Computed values

Within r2SCAN+D3(BJ), Hf3S3Se2Te (P3m1) ((0001)-plane biaxial strain: +0.75%) is found to have a unit-cell edge length a of 3.748 Å, a unit-cell parameter c of 18.42 Å, a crystal density of 6.798 g/cm^3, an average nearest-neighbor distance of 2.626 Å, a minimum first-shell distance around Se of 2.666 Å and a longest Se–X distance (X = first-shell neighbor) of 2.669 Å.

hcp Rh (P63/mmc) was studied in r2SCAN meta-GGA, where its unit-cell edge length a equals 2.704 Å, its unit-cell parameter c equals 4.349 Å, its crystal density equals 12.41 g/cm^3, its average nearest-neighbor distance equals 2.677 Å, its minimum first-shell distance around Rh equals 2.677 Å and its longest Rh–X distance (X = first-shell neighbor) equals 2.704 Å. Measurements on Rh (fcc, Fm-3m) find a density of 12.43 g/cm³ (298 K).

CrB-type VB (Cmcm) was studied in r2SCAN meta-GGA, where its unit-cell edge length a equals 3.030 Å, its b lattice parameter equals 8.005 Å, its unit-cell parameter c equals 2.957 Å, its crystal density equals 5.718 g/cm^3, its average nearest-neighbor distance equals 2.005 Å and its minimum first-shell distance around V equals 2.224 Å. Experimentally, it has a = 3.062, b = 8.05, c = 2.973 Å (295 K, diffraction, on the paper's own axes) and a density of 5.6 g/cm³ (specific gravity).

CaClNSr (P63mc) was studied in r2SCAN meta-GGA, where its unit-cell edge length a equals 3.756 Å, its unit-cell parameter c equals 13.72 Å, its crystal density equals 3.510 g/cm^3, its average nearest-neighbor distance equals 2.627 Å and its minimum distance from Ca to any other atom equals 2.478 Å.

Within rVV10, NbPt2S6Se2Ta (Cm) is found to have a unit-cell edge length a of 11.48 Å, a b lattice parameter of 7.068 Å, a unit-cell parameter c of 8.234 Å, a crystal density of 6.885 g/cm^3, an average nearest-neighbor distance of 2.459 Å and a lattice parameter β (conventional cell) of 132.9 °.

MgSn2Y (P4/mmm) was studied in r2SCAN meta-GGA, where its unit-cell edge length a equals 4.754 Å, its unit-cell parameter c equals 4.363 Å, its crystal density equals 5.904 g/cm^3, its average nearest-neighbor distance equals 3.226 Å, its minimum first-shell distance around Sn equals 3.226 Å and its longest Sn–X distance (X = first-shell neighbor) equals 3.362 Å.

Within r2SCAN+D3(BJ), GeSbSe3 (R-3) (-0.5% uniaxial strain along [1-100]) is found to have a unit-cell edge length a of 6.748 Å, a unit-cell parameter c of 20.28 Å, a crystal density of 5.354 g/cm^3, an average nearest-neighbor distance of 2.475 Å, a minimum first-shell distance around Ge of 2.370 Å and a longest Ge–X distance (X = first-shell neighbor) of 2.376 Å.

HfScAu8Zn2 (P-1) (at 3 GPa) was studied in r2SCAN meta-GGA, where its unit-cell edge length a equals 4.975 Å, its b lattice parameter equals 6.935 Å, its unit-cell parameter c equals 7.072 Å, its crystal density equals 15.62 g/cm^3, its average nearest-neighbor distance equals 2.754 Å and its minimum first-shell distance around Zn equals 2.679 Å.

Al2GaN3 (P63mc) (8 GPa) was studied in r2SCAN meta-GGA, where its unit-cell edge length a equals 3.096 Å, its unit-cell parameter c equals 14.98 Å, its crystal density equals 4.427 g/cm^3, its average nearest-neighbor distance equals 1.878 Å, its minimum first-shell distance around Al equals 1.871 Å and its longest Al–X distance (X = first-shell neighbor) equals 1.877 Å.

AlAuTa2 (I4/mmm) was studied in r2SCAN meta-GGA, where its unit-cell edge length a equals 3.912 Å, its unit-cell parameter c equals 8.764 Å, its crystal density equals 14.50 g/cm^3 and its average nearest-neighbor distance equals 2.767 Å.

Within HSE06 hybrid DFT, GaLiSSe (I212121) ((010)-plane biaxial strain: -1%) is found to have a unit-cell edge length a of 5.598 Å, a b lattice parameter of 5.839 Å, a unit-cell parameter c of 10.48 Å, a crystal density of 3.640 g/cm^3, an average nearest-neighbor distance of 2.357 Å and a longest Ga–X distance (X = first-shell neighbor) of 2.401 Å.

Within r2SCAN meta-GGA, Cu2HgSe2Te2Zr (Fmm2) ((100)-plane biaxial strain: -1%) is found to have a unit-cell edge length a of 8.544 Å, a b lattice parameter of 8.512 Å, a unit-cell parameter c of 11.89 Å, a crystal density of 6.389 g/cm^3, an average nearest-neighbor distance of 2.522 Å and a minimum first-shell distance around Se of 2.428 Å.

Nb4V2CN5 (P3m1) was studied in r2SCAN meta-GGA, where its unit-cell edge length a equals 2.932 Å, its unit-cell parameter c equals 16.22 Å, its crystal density equals 7.639 g/cm^3 and its average nearest-neighbor distance equals 2.142 Å.

PdPt2 (I4/mmm) was studied in r2SCAN meta-GGA, where its unit-cell edge length a equals 2.781 Å, its unit-cell parameter c equals 11.74 Å, its crystal density equals 18.16 g/cm^3 and its average nearest-neighbor distance equals 2.769 Å.

BaCa2PSb (P4mm) was studied in r2SCAN meta-GGA, where its unit-cell edge length a equals 5.230 Å, its unit-cell parameter c equals 7.008 Å, its crystal density equals 3.207 g/cm^3, its average nearest-neighbor distance equals 2.922 Å and its avg. distance from Sb to its 4 NNs equals 3.252 Å.

BaPtSiSn2 (I4mm) was studied in DFT (PBEsol), where its unit-cell edge length a equals 4.719 Å, its unit-cell parameter c equals 10.68 Å, its crystal density equals 8.354 g/cm^3 and its average nearest-neighbor distance equals 2.710 Å.

Within r2SCAN meta-GGA, Ba2CaO6W (C2/m) (-2% [001] uniaxial strain) is found to have a unit-cell edge length a of 10.24 Å, a b lattice parameter of 5.981 Å, a unit-cell parameter c of 5.843 Å, a crystal density of 6.709 g/cm^3, an average nearest-neighbor distance of 2.124 Å and a minimum first-shell distance around Ba of 2.757 Å.

Within r2SCAN meta-GGA, rock-salt TaC (Fm-3m) is found to have a unit-cell edge length a of 4.469 Å, a crystal density of 14.36 g/cm^3, an average nearest-neighbor distance of 2.234 Å and an avg. distance from C to its 6 NNs of 2.234 Å. In the lab, TaC (Fm-3m) shows a = 4.455 Å and a density of 14.5 g/cm³ (cubic, 293 K).

Within HSE06+D3, BCl (P42/nmc) is found to have a unit-cell edge length a of 8.287 Å, a unit-cell parameter c of 5.570 Å, a crystal density of 1.607 g/cm^3, an average nearest-neighbor distance of 1.698 Å, a minimum first-shell distance around B of 1.682 Å and a longest B–X distance (X = first-shell neighbor) of 1.714 Å. When it is measured, a = 8.09, c = 5.45 Å (single crystal, single-crystal X-ray diffraction) and the density is 1.724 g/cm³ (single crystal, X-ray density, single-crystal X-ray diffraction).

CrSe4Te2W2 (P3m1) (-1.2% [0001] uniaxial strain) was studied in r2SCAN+rVV10 (remark: not the ground state; doubtful), where its unit-cell edge length a equals 3.348 Å, its unit-cell parameter c equals 20.51 Å, its crystal density equals 8.261 g/cm^3, its average nearest-neighbor distance equals 2.557 Å, its minimum first-shell distance around Se equals 2.539 Å and its longest Se–X distance (X = first-shell neighbor) equals 2.540 Å.

Within r2SCAN meta-GGA, Al2GaP3 (Imm2) (2 GPa) is found to have a unit-cell edge length a of 3.840 Å, a b lattice parameter of 11.51 Å, a unit-cell parameter c of 5.423 Å, a crystal density of 3.000 g/cm^3, an average nearest-neighbor distance of 2.350 Å and a minimum first-shell distance around P of 2.350 Å.

Within HSE06+D3, TeSe2 (C2) (-2% uniaxial strain along [010]) is found to have a unit-cell edge length a of 8.087 Å, a b lattice parameter of 4.290 Å, a unit-cell parameter c of 5.220 Å, a crystal density of 5.240 g/cm^3, an average nearest-neighbor distance of 2.442 Å and a minimum first-shell distance around Se of 2.379 Å.

ordered Mg0.5Cd0.5S (R3m) (+1% [0001] uniaxial strain) was studied in r2SCAN meta-GGA, where its unit-cell edge length a equals 4.068 Å, its unit-cell parameter c equals 20.16 Å, its crystal density equals 3.462 g/cm^3, its average nearest-neighbor distance equals 2.476 Å, its minimum first-shell distance around Mg equals 2.450 Å and its longest Mg–X distance (X = first-shell neighbor) equals 2.470 Å.

Within HSE06 hybrid DFT, Ag2BaTe2 (I4/mmm) is found to have a unit-cell edge length a of 4.430 Å, a unit-cell parameter c of 15.02 Å, a crystal density of 6.851 g/cm^3 and an average nearest-neighbor distance of 3.054 Å.

Within r2SCAN meta-GGA, CdPd (P4/mmm) is found to have a unit-cell edge length a of 3.037 Å, a unit-cell parameter c of 3.663 Å, a crystal density of 10.75 g/cm^3 and an average nearest-neighbor distance of 2.823 Å. Experimentally, it has a = 3.032, c = 3.623 Å (296 K, powder XRD).

LiMgVO4 (Cmcm) was studied in r2SCAN meta-GGA, where its unit-cell edge length a equals 5.621 Å, its b lattice parameter equals 8.558 Å, its unit-cell parameter c equals 6.217 Å, its crystal density equals 3.247 g/cm^3 and its average nearest-neighbor distance equals 1.792 Å. Experiment gives it a = 5.628, b = 8.612, c = 6.238 Å (293 K, diffraction, on the paper's own axes).

Sc2HfTe4 (Cmmm) was studied in r2SCAN meta-GGA, where its unit-cell edge length a equals 8.387 Å, its b lattice parameter equals 11.55 Å, its unit-cell parameter c equals 4.062 Å, its crystal density equals 6.574 g/cm^3, its average nearest-neighbor distance equals 2.901 Å and its minimum first-shell distance around Te equals 2.887 Å.

Within r2SCAN meta-GGA, Cr2Mn (Cmcm) (+1.6% biaxial strain in the (010) plane) is found to have a unit-cell edge length a of 2.853 Å, a b lattice parameter of 11.72 Å, a unit-cell parameter c of 4.039 Å, a crystal density of 7.819 g/cm^3, an average nearest-neighbor distance of 2.389 Å and a minimum first-shell distance around Mn of 2.413 Å.

Within r2SCAN meta-GGA, Au2CuPd6Zn3 (Cmmm) (20 GPa) is found to have a unit-cell edge length a of 3.990 Å, a b lattice parameter of 11.97 Å, a unit-cell parameter c of 6.681 Å, a crystal density of 13.46 g/cm^3, an average nearest-neighbor distance of 2.543 Å and a minimum first-shell distance around Pd of 2.492 Å.

B2C2La (P4/mbm) was studied in r2SCAN meta-GGA, where its unit-cell edge length a equals 5.390 Å, its unit-cell parameter c equals 4.000 Å, its crystal density equals 5.274 g/cm^3 and its average nearest-neighbor distance equals 1.796 Å. In the lab, it shows a = 5.402, c = 3.959 Å (diffraction).

Within r2SCAN meta-GGA, MgZn2O3 (I4/mmm) (at 1.5 GPa) is found to have a unit-cell edge length a of 3.000 Å, a unit-cell parameter c of 12.71 Å, a crystal density of 5.894 g/cm^3, an average nearest-neighbor distance of 2.110 Å, a minimum first-shell distance around O of 2.099 Å and a longest O–X distance (X = first-shell neighbor) of 2.133 Å.

Within r2SCAN meta-GGA, Hg6MgTe7 (R3m) (-1.6% [0001] uniaxial strain) is found to have a unit-cell edge length a of 4.666 Å, a unit-cell parameter c of 78.02 Å, a crystal density of 7.185 g/cm^3, an average nearest-neighbor distance of 2.827 Å, a minimum first-shell distance around Te of 2.788 Å and a longest Te–X distance (X = first-shell neighbor) of 2.851 Å.